DFT results

| compound | space group | case | expt. | theory | remark | result |
|---|---|---|---|---|---|---|
| TlGaGe2Te2 | R3m | Va_Te^{0} defect (next to 3 Tl), 24-atom host supercell | - | PBE+D3(BJ) | - | mean outward shift of the defect site's first shell of neighbours -0.201 Å; largest shift of a host atom 1.191 Å |
| Zr2Se3S | Cm | sheet, 1 layer | - | revTPSS | doubtful: it includes the strain energy of another functional's geometry | formation energy -1.45 eV/atom |
| FeCo2Ni2 | - | (100) thin film, thickness ≈ 11 Å, indices referred to the ordered cell, Pt substituted for the outermost Co | - | DFT-PBE | - | work function 5.23 eV |
| Pd4Pt2Ge3 | Amm2 | - | - | DFT-r2SCAN | - | density of states within about 0.4 eV of the Fermi level 0.225 states/eV per atom; energy of mixing from Pt2Ge and Pd2Ge in the P-62m structure -40.04 meV/atom |
| PbSiGe2 | Pmn21 | (100) surface, 4.2 Å film | - | PET-OMAD-S (machine-learned potential) | - | surface energy 0.65 J/m2 |
| EuRh2As2 | I4/mmm | - | - | DFT (LDA) | - | magnetic moment 1.39 μB/atom |
| Ca2Mg4AsN3 | Cm | Va_As^{0} defect, 50-atom host supercell | - | DFT-r2SCAN | - | net spin moment of the cell 1 μB; largest spin moment on one atom 0.031 μB |
| (100) MnFeGe4 surface | I422 | 11.7 Å thick | - | DFT-PBEsol | - | theoretical band gap 0.00 eV |
| AlN | F-43m | (110) surface, 9.3 Å film | AlN (phase not stated): electron affinity 1.9 eV (clean surface, approximate) | DFT-PBE | - | electron affinity 3.08 eV |
| LaCuO2 | - | (11-20) thin film, about 8 Å thick, with indium in place of the outermost lanthanum | - | HSEsol | - | ionization potential 6.15 eV |
| Hf2TiC3 | P-3m1 | Mn substituting for Ti, 1 in 4 | - | DFT-PBEsol | - | density of states within about 0.4 eV of the Fermi level 0.176 states/eV per atom; spin polarisation near the Fermi level -3.52 %; net spin moment of the cell 2.597 μB; largest spin moment on one atom 2.362 μB |
| CoAl7 | P-6m2 | - | - | DFT-PBEsol | - | density of states within about 0.4 eV of the Fermi level 0.486 states/eV per atom; spin polarisation near the Fermi level -7.64 %; largest spin moment on one atom 0.480 μB |
| (100) LaIrGe3 surface | I4mm | 6.6 Å thick | bulk LaIrGe3 (I4mm): band gap 0 eV (a metal, no gap) | DFT-r2SCAN | - | theoretical band gap 0.00 eV |
| lanthanum arsenate | I4_1/amd | - | LaAsO4 (P21/c): formation enthalpy -1556.9 kJ/mol (298 K) | MACE-MPA-0 (machine-learned potential) | - | formation energy -2.56 eV/atom |
| FeSbO4 | F222 | neutral O vacancy (next to 2 Fe and 1 Sb), 36-atom cell | - | DFT-PBE | - | net spin moment of the cell 0.000 μB; largest spin moment on one atom 3.588 μB |
| ScAlN2 | R-3m | (11-20) surface, 4.5 Å film | - | DFT-PBEsol | - | surface energy 3.11 J/m2 |